{"formula": "MgBa2As2", "sg": "#36", "case": "(1 0 0) surface, 6.8 Å thick film", "xc": "PBEsol", "γ_surf [J m⁻²]": 0.87}
{"formula": "Cr2Co3Ir3", "sg": "Fmmm", "xc": "MACE-MPA-0 (machine-learned potential)", "volume per atom [Å3/atom]": 12.6}
{"formula": "AsP", "sg": "R-3m", "case": "sheet, 3 layers", "measured": "bulk P0.5As0.5 (alloy, Cmce): band gap = 0.26 eV (absorption edge from polarised infrared reflection)", "xc": "HSEsol", "theoretical bandgap energy [eV]": 0.00}
{"formula": "PtTiSTe3", "sg": "#156", "xc": "HSE06+D3(BJ)", "electronic DOS in a window of about ±0.4 eV centered on the Fermi energy [states/eV per atom]": 0.322, "spin polarization P close to the Fermi level [%]": 50.70, "maximum atom-resolved spin moment [μB]": 0.255}
{"formula": "MgZnSe2", "sg": "I-42d", "case": "(110) surface, 8.2 Å film", "xc": "LDA", "remark": "doubtful: it includes the strain energy of another functional's geometry", "γ_surf [J m⁻²]": 0.53}
{"formula": "TiZrHf3N5", "sg": "#160", "case": "As_N center (site 2 of 5), site fraction 1/20", "xc": "r²SCAN", "a-axis lattice constant [Å]": 3.213, "lattice parameter c [Å]": 39.24, "mean dopant–neighbour distance over the 6 closest atoms [Å]": 2.482, "lattice volume change on a per-atom basis [%]": 3.455}
{"formula": "MnCaF6", "sg": "#12", "case": "(1 0 0) surface, 3.9 Å thick film", "xc": "r2SCAN+rVV10", "remark": "doubtful: the result may have an error that comes from the set-up or the analysis", "maximum atom-resolved spin moment [μB]": 2.519}
{"formula": "CuAg4Mg5", "sg": "#123", "case": "In_Ag center (8-fold site), site fraction 1/16", "xc": "PBEsol", "remark": "doubtful", "substitution energy [eV]": 0.42}
{"formula": "palladium phosphide sulfide", "sg": "#60", "measured": "band gap = 1.45 eV", "xc": "HISS", "theoretical bandgap energy [eV]": 2.53}
{"formula": "BiSeO", "sg": "I4/mmm", "case": "As substituting for Se, 1 in 10", "xc": "r²SCAN", "a-axis lattice constant [Å]": 3.989, "lattice parameter c [Å]": 15.61, "mean separation between the doped site and its nearest neighbour (NN) [Å]": 2.319, "lattice volume change on a per-atom basis [%]": 0.158}
{"formula": "GaCo3Hf3", "sg": "#63", "xc": "r²SCAN", "electronic DOS in a window of about ±0.4 eV centered on the Fermi energy [states/eV per atom]": 0.739}
{"formula": "Ti2TaHfSe8", "sg": "#12", "case": "2D sheet, 1-layer slab", "xc": "r2SCAN+D3(BJ)", "WF [eV]": 5.16}
{"formula": "GaCu7Si2", "sg": "#139", "case": "(1 0 0) surface, 4.0 Å thick film", "xc": "r2SCAN+SOC", "electronic DOS in a window of about ±0.2 eV centered on the Fermi energy [states/eV per atom]": 0.299}
{"formula": "Fr2SiCl6", "sg": "#225", "case": "neutral Vac_Fr center, 36-atom supercell, referenced to the pure elements", "xc": "PBEsol", "defect formation energy [eV]": 5.27}
{"formula": "In3Zn8Ca3", "sg": "#12", "case": "Cd_In center (8-fold site), site fraction 1/6", "xc": "optB86b-vdW", "electronic DOS in a window of about ±0.4 eV centered on the Fermi energy [states/eV per atom]": 0.398}
{"formula": "MnNi6Zn", "sg": "P-6m2", "case": "neutral Mn-on-Ni antisite (site 1 of 2), 24-atom cell", "xc": "r²SCAN", "electronic DOS in a window of about ±0.4 eV centered on the Fermi energy [states/eV per atom]": 0.682, "spin polarization P close to the Fermi level [%]": -43.35, "net spin magnetisation per cell [μB]": 24, "maximum atom-resolved spin moment [μB]": 3.633}